Computed values

According to revPBE, Ni₃Sb in No. 194 (remark: doubtful: it includes the strain energy of another functional's geometry) has a ΔHf of -0.1 eV per atom. In experiments on Ni3Sb (δ, Pmmn), the formation enthalpy is -75.3 kJ/mol, or -0.195 eV/atom.
At the PET-OMat-S (machine-learned potential) level, IrRhCu₆ in No. 187 shows an isotropic shear modulus μ (Hill approximation) of 48.08 GPa, a modulus of elasticity (Hill average) of 131.8 GPa, a C11 of 240.3 GPa, a C12 of 160.5 GPa, a C13 of 113.9 GPa and a C33 of 275.0 GPa.
At the MEAM (force field) level, fcc cobalt shows a volume of 11 Å³/atom. Measurements on it find a volume of 11.17 Å³/atom (diffraction).
According to LAK, TiO2 in P3221 (+0.8% biaxial strain in the (0001) plane) has a volume of 20 Å³/atom. When unstrained TiO2 (P42/mnm) is measured, the volume is 10.41 Å³/atom (diffraction).
According to r²SCAN, 2H-tin disulfide in No. 164 (under uniaxial strain of -1.2% in the [11̄00] direction) has a computed energy gap of 1.5 eV. When unstrained SnS2 (P-3m1) is measured, the band gap is 2.28 eV (single crystal, XPS and inverse photoemission).
At the PBE+D3(BJ) level, TiSn2Se6 in C2/m (-1.5% uniaxial strain along [010]) shows a cell length a of 13.44 Å, a lattice parameter b of 3.677 Å, a c of 8.858 Å, a theoretical density of 5.876 g/cc, a mean distance to the closest neighbouring atom of 2.632 Å and a minimum distance from Ti to its nearest neighbors of 2.576 Å.
At the LDA level, SnGeSi₄ in No. 156 shows a computed energy gap of 0.2 eV.
At the PET-OMAD-S (machine-learned potential) level, Al₅B₂As₇ in No. 160 shows an isotropic shear modulus μ (Hill approximation) of 41.35 GPa, a modulus of elasticity (Hill average) of 105.3 GPa, a C11 of 131.3 GPa, a C12 of 48.40 GPa, a C13 of 42.46 GPa and a C33 of 170.3 GPa.
According to GGA-PBEsol, Si4C3Ge in Pm (+2% biaxial strain in the (001) plane, other dimensions held) has a DOS within ~0.2 eV of EF of 0.124 states/eV per atom, a strain energy of 11.05 meV/atom and an average in-plane stress (tensile positive) of 6.924 GPa.
At the GFN1-xTB (tight binding) level, PbSi5C2Ge4 in Cm shows a bulk elastic modulus of 89 GPa.
At the LDA level, GeSi₅N₈ in No. 6 (-2.25% biaxial strain parallel to (100)) shows an average in-plane stress (tensile positive) of -11.17 GPa.
According to GGA-PBEsol, HfTa₃C₄ in No. 221 has a DOS within ~0.2 eV of EF of 0.278 states/eV per atom.
At the PBE+D3(BJ) level, Mo₂SSe₂Te in No. 156 (+1% biaxial strain parallel to (0001)) shows a softest optical mode frequency at q = 0 (negative if unstable) of 31.09 cm⁻¹.
According to PET-OMat-S (machine-learned potential), Ge₃Sn in No. 10 (remark: without LO-TO splitting) has a highest optical phonon frequency at Γ of 263 cm⁻¹.
At the GGA-PBE level, NbWO₄ in No. 65 (-2.4% biaxial strain parallel to (001)) shows a cell length a of 6.868 Å, a lattice parameter b of 6.931 Å, a c of 2.865 Å, a theoretical density of 8.299 g/cc, a mean distance to the closest neighbouring atom of 1.979 Å and a minimum distance from W to its nearest neighbors of 1.947 Å.
According to RPBE, CuBiOTe in No. 129 (+2% biaxial strain parallel to (100)) (remark: doubtful) has a DOS within ~0.2 eV of EF of 0.111 states/eV per atom.
At the SevenNet-0 (machine-learned potential) level, tetragonal barium titanate shows a volume of 14 Å³/atom. When it is measured, the volume is 12.81 Å³/atom (298 K, diffraction).
At the LDA level, RuNbO₄ in No. 65 (under uniaxial strain of +2.4% in the [100] direction) shows a volume of 11 Å³/atom.
At the GGA-PBEsol level, Ga₂NP in No. 115 shows a theoretical density of 4.981 g/cc, a mean distance to the closest neighbouring atom of 2.099 Å, a cell length a of 3.523 Å, a c of 4.954 Å and an avg. NN distance at the Ga site (4 neighbors) of 2.160 Å.
At the HSE06 level, an ultrathin sheet of WMoSe₄ (strained +1% along both in-plane axes) shows a computed energy gap of 2.0 eV.
At the GW (G0W0 from PBEsol) level, In3Al2As4Sb in Cm shows a computed energy gap of 0.8 eV.
At the GGA-PBEsol level, potarite (PdHg) in No. 123 shows a volume of 17 Å³/atom. Experiment gives it a volume of 16.95 Å³/atom (diffraction).
At the GGA-PBEsol level, CdMnTe2 in I-42d (remark: not the ground state) shows a volume of 32 Å³/atom.
According to GGA-PBEsol, Pt₂Ag₂AlAs in No. 99 has a theoretical density of 11.63 g/cc, a mean distance to the closest neighbouring atom of 2.550 Å, a cell length a of 3.982 Å, a c of 6.373 Å and an avg. NN distance at the Pt site (4 neighbors) of 2.556 Å.